[HSE06, on the structure from r²SCAN+U, of the electrons alone, at long wavelengths] ferric vanadate-IV: birefringence = 0.365, refractive index = 2.663
[r²SCAN, static, by perturbation theory] ZnMoSeO6 (P21212): powder-averaged static d = 5.49 pm/V, largest static d for like polarisations = 7.50 pm/V
[hybrid DFT (HSE06)] TlBiO2 (P2/c, monoclinic): calculated least direct gap = 2.01 eV
[DFT (r2SCAN)] thallium monotelluride (TlTe) (Fm-3m, cubic), (100) surface plane: work function = 5.10 eV
[DFT (r2SCAN)] ScGa2Al (P4/mmm, tetragonal): density = 5.23 g/cm³, energy above competing phases = 2 meV/atom, cohesive energy = 3.83 eV/atom, states at Fermi level = 0.37 per eV per atom
[DFT (r2SCAN)] K3Ag2 (C2/c, monoclinic): density = 2.91 g/cm³, energy above competing phases = 67 meV/atom, cohesive energy = 1.59 eV/atom, states at Fermi level = 0.35 per eV per atom
[DFT (r2SCAN)] RbHgZnF6 (P4_2/mmc, tetragonal): root-mean-square Fermi velocity = 3.85 10⁵ m/s, plasma frequency along a = 2.65 eV, plasma frequency along b = 2.65 eV, plasma frequency along c = 2.69 eV
[DFT (r2SCAN)] Ba2Ta15O32 (R-3, rhombohedral): volume = 12.8 Å³ per atom [experimental value: volume = 12.61 Å³/atom (diffraction)]
[r²SCAN, from the optical spectrum] Ge4MoReN8 (Pmma, orthorhombic): plasma energy of the free electrons = 1.92 eV
[r²SCAN+rVV10] KNaAl2Sb8 (P21/m): net moment = 0.00 μB per atom
[a fit to the RPA's screening (on r²SCAN's bands)] Ga2PSe (P6_3mc, hexagonal): inverse range of the screening = 1.21 Å⁻¹
[DFT (r2SCAN)] InNb6N3 (P63/mmc): net moment = 0.00 μB per atom
[Meep, on r²SCAN+U with the gap of HSE06] CuMnO3 (P-1, triclinic): wire-grid extinction ratio at 248 nm = 42.7 dB, wire-grid transmittance at 248 nm = 36 %
[DFT (r2SCAN)] Mo4TcSi3 (I4/mcm, tetragonal): density = 8.37 g/cm³, energy above competing phases = 14 meV/atom, cohesive energy = 5.75 eV/atom, states at Fermi level = 0.74 per eV per atom
[r²SCAN+rVV10] CsGaCl3 (Fm-3m): energy of formation = -1.72 eV per atom
[DD-r²SCANH with spin-orbit coupling] CuZn2AlS4 (I-4, tetragonal): calculated band gap = 3.48 eV
[DFT (r2SCAN)] Al5BO5 (P3), (20-21) surface (remark: may be polar): surface energy = 1.61 J/m²
[DFT (r2SCAN)] TiW7 (Im-3m): mean ε2 of the transitions between bands from 800 to 2500 nm = 36.3, mean absorption of a small sphere in water from 700 to 1350 nm = 4.1 μm² per μm³, mean absorption of a small sphere in water from 400 to 700 nm = 11.8 μm² per μm³
[PBE0] Ba3Si6O7(CN2)2N4 (P1, triclinic): net moment = 0.00 μB per atom
[r²SCAN+rVV10] gallium bismuthide (GaBi) (Pbcm, orthorhombic): ratio of the second-greatest to the greatest of the three principal plasma energies = 0.52, share of sunlight that a flat surface absorbs = 33 %, transmittance of daylight through a film 10 nm thick = 16 %, plasmonic quality −ε1/ε2 at 633 nm = 0.58, reflectance at 633 nm = 71 %, contrast of the reflectance between polarisations at 633 nm = 28 points
[DFT (r2SCAN)] ScAl4C4 (P-3m1, trigonal): energy of formation = -0.27 eV per atom
[DFT (r2SCAN)] Sr3Ta2O8 (C2/c, monoclinic): lattice thermal conductivity along a at 300 K by the Boltzmann equation in r2SCAN = 3.96 W/(m K), lattice thermal conductivity along b at 300 K by the Boltzmann equation in r2SCAN = 3.59 W/(m K), lattice thermal conductivity along c at 300 K by the Boltzmann equation in r2SCAN = 4.44 W/(m K), free path beyond which half of the heat is carried at 300 K by the Boltzmann equation in r2SCAN = 55.8 nm, mean lattice thermal conductivity with one isotope of each element at 300 K by the Boltzmann equation in r2SCAN = 3.99 W/(m K), share of the heat-carrying phonons' scattering that is by four-phonon collisions at 300 K by the Boltzmann equation in r2SCAN = 4.0 %
[r²SCAN+rVV10] Au4SiSe4 (I-42m, tetragonal): density = 8.80 g/cm³, energy above competing phases = 67 meV/atom, cohesive energy = 3.57 eV/atom
[r²SCAN+rVV10] Tl2PbTe3 (P-3m1, trigonal): density = 8.41 g/cm³, energy above competing phases = 59 meV/atom, cohesive energy = 2.82 eV/atom, states at Fermi level = 0.61 per eV per atom
[DFT (r2SCAN)] rock salt magnesium oxide: electronic permittivity by r2SCAN = 2.99 [experimental value: electronic permittivity = 2.95 (table mostly at 300 K)]
[DFT (r2SCAN)] Cs2BaPbF6 (P2_1/c, monoclinic): density = 5.13 g/cm³, energy above competing phases = 35 meV/atom, cohesive energy = 4.30 eV/atom
[hybrid DFT (HSE06)] Rb2Pb2O3 (I213): energy of formation = -1.20 eV per atom
[DFT (r2SCAN)] silver metagermanate (Ag2GeO3) (P2_12_12_1, orthorhombic): net moment = 0.00 μB per atom
[r²SCANh] LaAuO2 (R-3m, rhombohedral): energy of formation = -2.39 eV per atom
[PBEsol with the coupling to phonons] TiVAl4B12 (P6mm, hexagonal): Sommerfeld coefficient γ = 14.31 mJ/(mol K²)
[r²SCAN, intrinsic part, bands filled at 300 K] Ta8MoGa2Sn (C2/c, monoclinic): spin Hall conductivity in r2SCAN with the spin along its own flow = 459 ħ/e S/cm, spin Hall conductivity in r2SCAN = -426 ħ/e S/cm
[r²SCAN's bands fitted to HSE06's (with spin-orbit coupling)] stannite Cu2ZnSiS4 (I-42m), temperature: 600, bands: hse06, doping: 21: band gap of the bands used, in HSE06 with spin-orbit coupling, negative for an overlap = 2.52 eV